Computed values

At the HSE06+D3 level, tetragonal Cs2PdSe8 (space group I4_1/acd, tetragonal) shows a lattice constant a of 14.762 Å and a lattice constant c of 12.599 Å.
At the RPBE level, wurtzite InN (space group P6_3mc, hexagonal) shows a formation energy of 0.24 eV/atom. In the lab, it shows a formation enthalpy of -4.8 kcal/mol (298 K).
According to r2SCAN+D4, cubic Yb2Ti2O7 (space group Fd-3m, cubic) has a lattice constant a of 9.993 Å. Experiment gives it a = 10.007 Å (cubic pyrochlore, 100 K, neutron powder diffraction).
According to r2SCANh, rhombohedral B6O (space group R-3m, rhombohedral) has a volume of 7.3 Å³/atom. Experimentally, B6O (R-3m) has a volume of 7.37 Å³/atom (diffraction).